PBEsol gives NiCuZn2 (Pmmm) (+1.2% equibiaxial strain in (010)) a calculated band gap of 0.00 eV.
HSE06 predicts that Ba2LaAsO6 (C2/m) (on the lattice of Ba2LaSbO6) has a calculated band gap of 4.73 eV.
LDA gives ZrTiSi4 (C2/m) (+1% biaxial strain in the (010) plane, other dimensions held) a calculated band gap of 0.00 eV.
r²SCAN gives Ba2BiTaO6 (R-3) (+1.6% biaxial strain in the (10-10) plane) (remark: doubtful: the cells may differ in a second way, such as a distortion that only some of them made, so their differences needn't come from the stated change) a calculated band gap of 2.75 eV. When Ba2BiTaO6 (R-3) is measured, the band gap is 3.2 eV (film, 40 nm, optical absorption).
WC gives AgCuTl2S4 (I-4) (on the lattice of AgCuIn2S4) a calculated band gap of 0.00 eV.
PBEsol0 predicts that La2Br3I3 (P-6) has a calculated band gap of 4.41 eV.
PBE0@PBE predicts that In4Se3S (P3m1) has a calculated band gap of 1.83 eV.
PBE0@PBE gives CdZn3S3Se (P3m1) a calculated band gap of 3.22 eV.
PBEsol gives Ba2ZrPbO6 (P4/mmm) (fixed Ba2TiPbO6 cell) a calculated band gap of 0.98 eV.
rev-vdW-DF2 predicts that Ti2PtSe2Te4 (P3m1) (uniaxial strain ε = -4.5% along [11-20]) has a calculated band gap of 0.00 eV.
HSE06@PBE predicts that MgHgF4 (Cmmm) has a calculated band gap of 4.08 eV.
LAK gives BaSrO2 (R-3m) (R-3m order) a calculated band gap of 2.93 eV.